DFT-PBE run on ZrSi2 (Cmcm), (001) surface, 9.1 Å film (remark: doubtful: it includes the strain energy of another functional's geometry) finished: γ_surf = 1.5 J/m²
DFT-r2SCAN run on ordered Mg₀.₅Cd₀.₂₅Zn₀.₂₅S (R3m), S-site Cl (next to 3 Mg and 1 Zn), 1 in 16 (remark: doubtful: the moment doesn't fit the electron count, so bands are partly filled on this k-mesh) finished: total spin moment per cell = 0.779 Bohr magnetons, maximum site-projected spin moment = 0.150 Bohr magnetons
DFT-PBE run on Hf₂MgCaP₄ (P4/mmm), neutral Ca vacancy, 32-atom cell finished: average DOS within approximately ±0.4 eV of the Fermi level = 0.387 states/eV per atom
PBE+D3(BJ) run on BiSbSeTe2 (P2/m), sheet, 3 layers (remark: doubtful: the gap is so narrow that the bands may be inverted) finished: electron effective mass = 0.08 m_e
rVV10 run on ScGe₂SbTe₅ (P3m1), Te-site Br (next to 3 Sc), 1 in 20 finished: calculated widest gap in the density of states around E_F = 0.576 eV, calculated E_LUMO − E_HOMO = 0.000 eV
MACE-MPA-0 (machine-learned potential) run on ordered Ba₂AlTa₀.₅Nb₀.₅O₆ (I4/mmm) finished: G_VRH = 94.16 GPa, VRH-averaged elastic modulus E = 232.4 GPa, Γ-point frequency of the computational cell's topmost phonon branch = 844.3 cm^-1, ΔE_mix vs. P4/mmm Ba₂AlTaO₆ and P4/mmm Ba₂AlNbO₆ = 0.316 meV/atom
DFT-PBEsol run on Sn₄Pt (Ccce), (001) face, 9.6 Å film finished: work function = 4.4 eV [observed: Sn4Pt (orthorhombic Sn4Pt, Ccce): work function 4.7 eV (film, (010) face, photoemission secondary electron cut-off)]
SCAN run on WMoS2Te2 (Cm), sheet, 2 layers finished: ionization energy = 5.2 eV
MACE-MPA-0+D3(BJ) (machine-learned potential) run on Cd2AsCl (P3m1) (remark: doubtful: it relaxed to a cell whose proportions differ from the given one's by over 8%) finished: min. optical phonon freq. at Γ (imag. as negative) = 41.33 cm^-1
PET-OMat-S (machine-learned potential) run on CoNiAl2 (P4/mmm), (110) surface, 5.9 Å film finished: γ_surf = 1.8 J/m²
DFT (LDA) run on PdCo (R-3m) finished: net magnetic moment μ = 1.1 Bohr magnetons per atom [observed: PdCo (phase not stated): saturation moment per atom 1.16 μB]
revPBE run on ilmenite-type TiCdO₃, (10-11) face, 17.3 Å film (remark: doubtful: it includes the strain energy of another functional's geometry) finished: γ_surf = 0.9 J/m²
r2SCAN+rVV10 run on ZrTi5N6 (C2/m), (010) surface, 4.6 Å film finished: average DOS within approximately ±0.2 eV of the Fermi level = 0.456 states/eV per atom
DFT-r2SCAN run on MoTaS₃Se (P3m1), neutral Ta vacancy, 24-atom cell, from the pure elements (remark: doubtful: it includes the strain energy of another functional's geometry) finished: E_form = 4.1 eV
MACE-MPA-0 (machine-learned potential) run on MoHfN₂ (P-6m2), (11-20) face, 8.9 Å film finished: γ_surf = 1.1 J/m²
DFT-PBE run on Ti₄CN₃ (P4/mmm) finished: average DOS within approximately ±0.4 eV of the Fermi level = 0.378 states/eV per atom
rev-vdW-DF2 run on rock-salt BaO, (001) face, 8.4 Å film (remark: doubtful: it includes the strain energy of another functional's geometry) finished: γ_surf = 0.5 J/m²
DFT-PBE run on PdAg₂H₄ (I4/mmm) finished: V/N = 11 Å³/atom
DFT-PBE run on ordered ScAl₂.₅In₀.₅O₆ (R3) (remark: doubtful: it includes the strain energy of another functional's geometry) finished: ΔE_mix vs. R3 ScIn₃O₆ and R3 ScAl₃O₆ = 24.31 meV/atom
PET-OMAD-S (machine-learned potential) run on ordered SnAs₀.₂₅P₀.₇₅ (Pm-3m) finished: incompressibility = 76 GPa
PBE+D3(BJ) run on ordered SnS₀.₈Se₁.₂ (P-3m1) finished: heat of formation = -0.4 eV per atom
r2SCAN+rVV10 run on 2H-MoS₂, neutral Mo vacancy, 24-atom cell finished: average outward relaxation of the first-neighbor shell around the defect = 0.005 Å, largest displacement of a host atom = 0.045 Å
WC run on Si₃C (P3m1), neutral Si vacancy (site 8 of 9), 36-atom cell, C-rich (remark: doubtful: it includes the strain energy of another functional's geometry) finished: E_form = -0.5 eV
DFT (LDA) run on TaGeSi (Fdd2), (010) face, 4.4 Å film finished: work function = 4.5 eV
DFT-PBE run on wurtzite ZnTe, (10-10) face, 11.1 Å film (remark: doubtful: it includes the strain energy of another functional's geometry) finished: γ_surf = 0.2 J/m² [observed: ZnTe (F-43m): surface energy 0.56 J/m² ((110) face, fracture energy, fracture experiments)]
EAM (force field) run on L12 Ag₃Mg, (111) face, 4.7 Å film finished: γ_surf = 0.7 J/m²
DFT-PBEsol run on ScInN2 (P2/m), C substituting for N (site 3 of 4), 1 in 12 finished: calculated widest gap in the density of states around E_F = 1.157 eV, calculated E_LUMO − E_HOMO = 0.000 eV
PBE+D3(BJ) run on BiTaS2Se2 (Cm), sheet, 2 layers (remark: doubtful) finished: average DOS within approximately ±0.2 eV of the Fermi level = 0.261 states/eV per atom
DFT-r2SCAN run on AlGa₂PAs₂ (I-4m2), (100) face, 7.9 Å film finished: ionization energy = 5.5 eV
PW91 run on Pt₃Se₄S₂, sheet (remark: doubtful: it includes the strain energy of another functional's geometry) finished: enthalpy of mixing from the two-dimensional end members PtSe₂ and PtS₂ of the same structure type = 3.712 meV/atom
DFT-r2SCAN run on Pt₂ThSi₂ (P4/nmm) finished: heat of formation = -1.2 eV per atom
DFT (LDA) run on Hf3Ti3N4O6 (Amm2) finished: G_VRH = 80.18 GPa, VRH-averaged elastic modulus E = 212.4 GPa, Poisson's ratio (Voigt–Reuss–Hill average) = 0.325